Task: estimate the DFT (PBE) result for Ge [Ia-3] (+1.5% biaxial strain in the (110) plane).
Answer: cell volume per atom 22.7 Å3/atom
Experimentally, unstrained Ge (Fd-3m) has a volume of 22.63 Å³/atom (diffraction).

Q: What does SevenNet-0 (machine-learned potential) give for hexagonal NiPdAs [P-62m]?
A: The heat of formation is -0.20 eV atom⁻¹.

Q: What does DFT (PBE) give for CdO [Fm-3m] (remark: without LO-TO splitting)?
A: The highest-frequency Γ mode without LO–TO splitting is 235 cm-1.
In experiments on CdO (Fm-3m), the highest zone-centre phonon is 262 cm⁻¹ (rocksalt, infrared measurements).

Task: estimate the DFT (PBE) result for cubic CsPbI3 [Pm-3m] (at p = 2 GPa).
Answer: cell volume per atom 46.9 Å3/atom
In experiments on CsPbI3 (Pnma) at ambient pressure, the volume is 47.46 Å³/atom (295 K, diffraction).

Q: What does DFT (LDA) give for orthorhombic SbNbTe4 [Cmmm]?
A: The heat of formation is 0.02 eV atom⁻¹.

Task: estimate the PBE+D3(BJ) result for VPtSSe3 [Pm].
Answer: heat of formation -0.52 eV atom⁻¹

Task: estimate the HSE06@PBE result for monoclinic PtPdF8 [C2] (ε = +1% along [100], all other strain components zero) (remark: doubtful: the step to a band edge, which was taken from another method's bands, may not hold here).
Answer: calculated VBM–CBM gap 2.29 eV

Q: What does DFT (PBE) give for Hf3Ge3N8 [R-3m]?
A: The B0 is 195 GPa.